Simulation summary

According to r²SCAN, CaRa3F8 in #139 has a density of states effective mass for electrons of 0.52 m₀, an effective density of states in the conduction band at 300 K of 9.3e+18 cm^-3, an energy separation to the next conduction band of 0.87 eV, an effective mass (holes) of 4.3 m₀, a density of states effective mass of holes of 11 m₀ and a valence band effective density of states N_v at 300 K of 9.7e+20 cm^-3.

According to r²SCAN, Sn2PdNiLa in #129 has a number of electrons in occupied 4d states per Pd atom of 9.3, a normalized first moment of the occupied Pd 4d projected density of states about E_F of -3.13 eV, a number of electrons in occupied 5s states per Sn atom of 1.4, a normalized first moment of the occupied Sn 5s projected density of states about E_F of -7.66 eV, a number of electrons in occupied 5p states per Sn atom of 2.8 and a normalized first moment of the occupied Sn 5p projected density of states about E_F of -2.82 eV.

According to r²SCAN+rVV10, K2S2 in P-62m has a ΔE_f of -1.12 eV/atom. In experiments on K2S2 (P-62m), the formation enthalpy is -432 kJ/mol, or -1.12 eV/atom (powder, 298.15 K, National Bureau of Standards selected value from evaluated thermochemical measurements).

At the r²SCAN level, Ru2RhGa3 in Cmmm (remark: metallic, and in good metals electrons carry most of the heat) shows a B/G of 2.13, a speed of sound (longitudinal) of 5.85 km s⁻¹, a shear sound velocity of 3.14 km s⁻¹, a Debye velocity of 3.51 km s⁻¹, a Debye temperature θ_D of 439 K and a κ_min of 1.2 W/(m K).

According to r²SCAN+rVV10, ordered CuGaTe1.5Se0.5 in #5 has a number of electrons in occupied 3d states per Cu atom of 9.8, a centroid of the occupied Cu 3d PDOS (E_VBM = 0) of -2.31 eV, a number of electrons in occupied 4s states per Ga atom of 1.2, a centroid of the occupied Ga 4s PDOS (E_VBM = 0) of -7.56 eV, a number of electrons in occupied 4p states per Ga atom of 1.8 and a number of electrons in occupied 5s states per Te atom of 1.7.

At the r²SCAN level, AgPd2Sb in #225 shows a wavelength of the reflectance dip of 610 nm and a dip reflectivity R_dip of 32 %.

At the r²SCAN level, Ba2CuF6 in Cmce shows a principal component of the electric field gradient at the barium site of 4.58 ×10²¹ V/m², a Ba quadrupolar asymmetry parameter η_Q of 0.45, a Ba quadrupolar coupling magnitude of 26.1 MHz, a highest ν_NQR(Ba) of 13.5 MHz, a principal component of the electric field gradient at the copper site of -16.7 ×10²¹ V/m² and a Cu quadrupolar asymmetry parameter η_Q of 0.12.

At the r²SCAN+U level, copper tungstate in #2 shows an energy above the convex hull of 47 meV atom⁻¹ and a ρ_calc of 7.09 g cm⁻³. When CuWO4 (P-1) is measured, the density is 7.5 g/cm³ (298 K).

At the r²SCAN+rVV10 level, CaLuAuTe3 in P21/m shows a ΔE_f of -1.27 eV/atom.

At the r²SCAN level, AlPd2Ti3 in #65 shows a ρλ product along the least favorable axis of 15.5 ×10⁻¹⁶ Ω m².

At the r²SCAN level, Zr4EuLa3O14 in #166 shows an in-plane (ab) electron effective mass of 13 m₀.

At the r²SCAN level, Rh4La3Ge2 in #12 shows an atomic volume of 21.7 Å³/atom.

According to r²SCAN, ordered CsMg0.5Zn0.5Cl3 in #166 has a bandgap (r2SCAN, SOC not included) of 4.20 eV.

According to r²SCAN+rVV10, InSr2N in #63 has a ρλ product along the least favorable axis of 209 ×10⁻¹⁶ Ω m².

At the r²SCAN level, GaTi2B2 in #65 shows a number of electrons in occupied 3d states per Ti atom of 2.9, a normalized first moment of the occupied Ti 3d projected density of states about E_F of -2.66 eV, a number of electrons in occupied 4s states per Ga atom of 1.0, a normalized first moment of the occupied Ga 4s projected density of states about E_F of -7.94 eV, a number of electrons in occupied 4p states per Ga atom of 2.3 and a normalized first moment of the occupied Ga 4p projected density of states about E_F of -3.95 eV.

At the r²SCAN level, Ni2Ce3Si8 in #65 shows a number of electrons in occupied 5d states per Ce atom of 2.4, a normalized first moment of the occupied Ce 5d projected density of states about E_F of -3.29 eV, a number of electrons in occupied 4f states per Ce atom of 1.2, a normalized first moment of the occupied Ce 4f projected density of states about E_F of -0.51 eV, a number of electrons in occupied 3d states per Ni atom of 8.9 and a normalized first moment of the occupied Ni 3d projected density of states about E_F of -2.90 eV.